{"compound": "PbGeCl6", "space_group": "P312", "method": "PBE+D3(BJ)", "electron effective mass [electron masses]": 1.35}
{"compound": "TaMo2", "space_group": "I4/mmm", "method": "DFT (PBE)", "density [g/cm³]": 12.49, "mean distance to the nearest neighbour [Å]": 2.757, "lattice constant a [Å]": 3.201, "lattice constant c [Å]": 9.670, "mean distance from the Ta site to its 8 nearest neighbours [Å]": 2.801}
{"compound": "Gd2MnAlO6", "space_group": "R-3", "system": "at 16 GPa", "method": "DFT (PBE)", "volume [Å³ per atom]": 10}
{"compound": "PbGeO3", "space_group": "Cm", "system": "-2% uniaxial strain along [100]", "method": "PET-OMAD-S (machine-learned potential)", "energy relative to the unstrained cell [meV/atom]": 0.739, "uniaxial stress, positive in tension [GPa]": -0.800}
{"compound": "FeSe", "system": "2D form", "method": "DFT (PBE)", "remark": "doubtful", "formation energy [eV per atom]": -0.3}
{"compound": "Co3Pd", "space_group": "P-3m1", "method": "PET-OMat-S (machine-learned potential)", "volume [Å³ per atom]": 12}
{"compound": "beta-Si3N4", "space_group": "P6_3/m", "experimental value": "bulk modulus 270 GPa (equation of state)", "method": "DFT (r2SCAN)", "bulk modulus [GPa]": 255}
{"compound": "MgZnO2", "space_group": "P-4m2", "system": "at 12 GPa", "method": "DFT (PBEsol)", "lattice constant a [Å]": 3.200, "lattice constant c [Å]": 4.282, "density [g/cm³]": 4.609, "mean distance to the nearest neighbour [Å]": 1.921, "shortest distance from Mg to its first shell of neighbours [Å]": 1.916, "longest distance from Mg to its first shell of neighbours [Å]": 1.916}
{"compound": "Be", "space_group": "P6_3/mmc", "method": "DFT (PBEsol)", "remark": "without LO-TO splitting", "highest zone-center phonon [cm⁻¹]": 701}
{"compound": "ScPtAgGa", "space_group": "F-43m", "method": "DFT (PBEsol)", "density [g/cm³]": 10.69, "mean distance to the nearest neighbour [Å]": 2.762, "lattice constant a [Å]": 6.379, "mean distance from the Sc site to its 8 nearest neighbours [Å]": 2.762}
{"compound": "C14 Laves phase CaLi2", "space_group": "P63/mmc", "system": "on the lattice of CaMg2", "method": "DFT (PBE)", "density of states within about 0.4 eV of the Fermi level [states/eV per atom]": 0.717}
{"compound": "HfTiS4", "space_group": "Pc", "method": "SCAN", "hole mass (harmonic mean over directions) [m_e]": 0.452}